Calculated properties

We ran MACE-MPA-0 (machine-learned potential) on HfIr3Rh3As4 (Amm2, #38) and found that its Hill-averaged shear modulus G_H is 29.93 GPa and its Hill-averaged Young's modulus is 85.74 GPa.
When Ni3InBi (P-6m2) is calculated with MACE-MPA-0 (machine-learned potential), the Hill-averaged shear modulus G_H is 38.84 GPa, the Hill-averaged Young's modulus is 103.1 GPa, the single-crystal elastic constant C11 is 152.3 GPa, the single-crystal elastic constant C12 is 95.96 GPa, the single-crystal elastic constant C13 is 47.20 GPa and the single-crystal elastic constant C33 is 207.8 GPa.
When RbSn2As3O12 (R-3, #148) is calculated with MACE-MPA-0 (machine-learned potential), the Hill-averaged shear modulus G_H is 35.80 GPa, the Hill-averaged Young's modulus is 85.84 GPa, the single-crystal elastic constant C11 is 77.14 GPa, the single-crystal elastic constant C12 is 15.42 GPa, the single-crystal elastic constant C13 is 35.78 GPa and the single-crystal elastic constant C33 is 121.0 GPa.
We ran PET-OMat-S (machine-learned potential) on LaAgZn (P-6m2) and found that its Hill-averaged shear modulus G_H is 16.85 GPa, its Hill-averaged Young's modulus is 45.40 GPa, its single-crystal elastic constant C11 is 94.94 GPa, its single-crystal elastic constant C12 is 53.25 GPa, its single-crystal elastic constant C13 is 40.70 GPa and its single-crystal elastic constant C33 is 43.53 GPa.
We ran PET-OMat-S (machine-learned potential) on CoMg2 (P-3m1, #164) and found that its Hill-averaged shear modulus G_H is 14.06 GPa, its Hill-averaged Young's modulus is 38.88 GPa, its single-crystal elastic constant C11 is 93.81 GPa, its single-crystal elastic constant C12 is 50.85 GPa, its single-crystal elastic constant C13 is 21.87 GPa and its single-crystal elastic constant C33 is 120.4 GPa.
We ran PET-MAD-S 1.6 (machine-learned potential) on LiAg2Al (Fm-3m, #225) and found that its Hill-averaged shear modulus G_H is 37.10 GPa, its Hill-averaged Young's modulus is 95.98 GPa, its single-crystal elastic constant C11 is 100.0 GPa, its single-crystal elastic constant C12 is 66.26 GPa, its single-crystal elastic constant C44 is 62.40 GPa and its ν_H is 0.294.
When Cd6SSe2Te3 (P3m1, #156) is calculated with PET-OMat-S (machine-learned potential), the Hill-averaged shear modulus G_H is 14.13 GPa, the Hill-averaged Young's modulus is 37.90 GPa, the single-crystal elastic constant C11 is 61.97 GPa, the single-crystal elastic constant C12 is 29.41 GPa, the single-crystal elastic constant C13 is 26.52 GPa and the single-crystal elastic constant C33 is 68.19 GPa.
We ran MACE-MPA-0 (machine-learned potential) on Hf2MoVO8 (Cmm2, #35) and found that its Hill-averaged shear modulus G_H is 79.70 GPa, its Hill-averaged Young's modulus is 210.1 GPa, its ν_H is 0.318, its longitudinal sound speed in the polycrystalline material is 6.435 km s⁻¹, its S-wave velocity of the polycrystalline material is 3.325 km s⁻¹ and its θ_D from elastic constants is 482.4 K.
We ran PBE on ordered Sn0.5Si0.5O2 (Cmmm, #65) (same cell size and shape as SnGeO4) and found that its Hill-averaged shear modulus G_H is 90.25 GPa, its Hill-averaged Young's modulus is 223.0 GPa, its ν_H is 0.236, its longitudinal sound speed in the polycrystalline material is 7.064 km s⁻¹ and its S-wave velocity of the polycrystalline material is 4.154 km s⁻¹.
We ran PBEsol+D3 on sulphur (P3121, #152) and found that its Hill-averaged shear modulus G_H is 13.45 GPa, its Hill-averaged Young's modulus is 33.66 GPa, its single-crystal elastic constant C11 is 22.33 GPa, its single-crystal elastic constant C12 is 7.41 GPa and its single-crystal elastic constant C13 is 22.07 GPa. When S (Fddd) is measured, the Young's modulus is 19.4 GPa. When S (amorphous, glassy) is measured, the shear modulus is 2.1 GPa (273 K).
We ran PET-OMat-S (machine-learned potential) on LiZrTa (P63/mmc, #194) and found that its Hill-averaged shear modulus G_H is 37.33 GPa, its Hill-averaged Young's modulus is 98.62 GPa, its single-crystal elastic constant C11 is 132.5 GPa, its single-crystal elastic constant C12 is 77.77 GPa, its single-crystal elastic constant C13 is 48.20 GPa and its single-crystal elastic constant C33 is 220.7 GPa.
When TiWCoAl3 (Amm2) is calculated with SevenNet-0 (machine-learned potential) (remark: doubtful: it relaxed to a cell whose proportions differ from the given one's by over 8%), the Hill-averaged shear modulus G_H is 27.27 GPa and the Hill-averaged Young's modulus is 77.46 GPa.
We ran PET-OMat-S (machine-learned potential) on K3Cd2Cl7 (I4/mmm) and found that its Hill-averaged shear modulus G_H is 9.14 GPa, its Hill-averaged Young's modulus is 24.23 GPa, its single-crystal elastic constant C11 is 43.58 GPa, its single-crystal elastic constant C12 is 11.31 GPa, its single-crystal elastic constant C13 is 14.47 GPa and its single-crystal elastic constant C33 is 40.17 GPa.
We ran PET-OMAD-S (machine-learned potential) on TaWMo3As5 (P3m1, #156) and found that its Hill-averaged shear modulus G_H is 94.08 GPa, its Hill-averaged Young's modulus is 241.8 GPa, its single-crystal elastic constant C11 is 250.5 GPa, its single-crystal elastic constant C12 is 109.7 GPa, its single-crystal elastic constant C13 is 167.8 GPa and its single-crystal elastic constant C33 is 370.8 GPa.
We ran PET-OMat-S (machine-learned potential) on Ba2TiMnO6 (P4/mmm, #123) (remark: not the ground state) and found that its Hill-averaged shear modulus G_H is 93.95 GPa, its Hill-averaged Young's modulus is 229.2 GPa, its single-crystal elastic constant C11 is 227.7 GPa, its single-crystal elastic constant C12 is 87.14 GPa, its single-crystal elastic constant C13 is 85.83 GPa and its single-crystal elastic constant C33 is 255.9 GPa.
We ran GFN1-xTB (tight binding) on Ti4CN3 (Pm-3m) (at 7.5 GPa) and found that its Hill-averaged shear modulus G_H is 126.7 GPa, its Hill-averaged Young's modulus is 329.4 GPa, its single-crystal elastic constant C11 is 451.4 GPa, its single-crystal elastic constant C12 is 185.9 GPa, its single-crystal elastic constant C44 is 122.8 GPa and its ν_H is 0.300.
We ran PET-OMAD-S (machine-learned potential) on ordered InP0.6As0.4 (Cm, #8) and found that its Hill-averaged shear modulus G_H is 28.78 GPa, its Hill-averaged Young's modulus is 74.48 GPa, its ν_H is 0.294, its empirical-model Hv is 4.345 GPa, its longitudinal sound speed in the polycrystalline material is 4.389 km s⁻¹ and its S-wave velocity of the polycrystalline material is 2.371 km s⁻¹.
We ran PET-OMat-S (machine-learned potential) on Ga5AlAs6 (Pm, #6) and found that its Hill-averaged shear modulus G_H is 38.82 GPa and its Hill-averaged Young's modulus is 95.95 GPa.
We ran RPBE+D3 on WZ aluminum arsenide and found that its Hill-averaged shear modulus G_H is 39.12 GPa, its Hill-averaged Young's modulus is 99.21 GPa, its single-crystal elastic constant C11 is 128.1 GPa, its single-crystal elastic constant C12 is 48.95 GPa and its single-crystal elastic constant C13 is 33.63 GPa. Experimentally, AlAs (F-43m) has a shear modulus of 44 GPa and a Young's modulus of 116 GPa.
We ran PET-OMAD-S (machine-learned potential) on double perovskite Ba2YBiO6 and found that its Hill-averaged shear modulus G_H is 69.06 GPa, its Hill-averaged Young's modulus is 174.2 GPa, its single-crystal elastic constant C11 is 244.5 GPa, its single-crystal elastic constant C12 is 60.37 GPa, its single-crystal elastic constant C44 is 56.88 GPa and its ν_H is 0.262.
We ran WC on NbP (I41md) and found that its Hill-averaged shear modulus G_H is 114.4 GPa, its Hill-averaged Young's modulus is 288.6 GPa, its single-crystal elastic constant C11 is 345.4 GPa, its single-crystal elastic constant C12 is 164.7 GPa, its single-crystal elastic constant C13 is 133.7 GPa and its single-crystal elastic constant C33 is 278.7 GPa. Experiment gives it a C11 of 350 GPa (tetragonal non-centrosymmetric, single crystal, 77 K, ultrasound pulse-echo) and a C33 of 270 GPa (tetragonal non-centrosymmetric, single crystal, 77 K, ultrasound pulse-echo).
When LaPb3 (Pm-3m, #221) (same cell size and shape as LaIn3) is calculated with CHGNet 0.3.0 (machine-learned potential), the Hill-averaged shear modulus G_H is 7.96 GPa, the Hill-averaged Young's modulus is 23.13 GPa, the single-crystal elastic constant C11 is 85.02 GPa, the single-crystal elastic constant C12 is 80.03 GPa, the single-crystal elastic constant C44 is 16.40 GPa and the ν_H is 0.453.
We ran SevenNet-0 (machine-learned potential) on ordered Ta0.5Nb0.5AsP (Cm, #8) and found that its Hill-averaged shear modulus G_H is 42.66 GPa and its Hill-averaged Young's modulus is 116.3 GPa.
We ran rev-vdW-DF2 on cinnabar (mercuric sulfide) and found that its Hill-averaged shear modulus G_H is 13.74 GPa, its Hill-averaged Young's modulus is 34.32 GPa, its single-crystal elastic constant C11 is 38.04 GPa, its single-crystal elastic constant C12 is 9.01 GPa, its single-crystal elastic constant C13 is 16.58 GPa and its single-crystal elastic constant C33 is 49.05 GPa. As measured, HgS (P3221) has a C11 of 35.36 GPa (cinnabar, single crystal), a C12 of 7.02 GPa (cinnabar, single crystal), a C13 of 8.66 GPa (α (cinnabar), single crystal, constant electric field) and a C33 of 50.92 GPa (α (cinnabar), single crystal, constant electric field).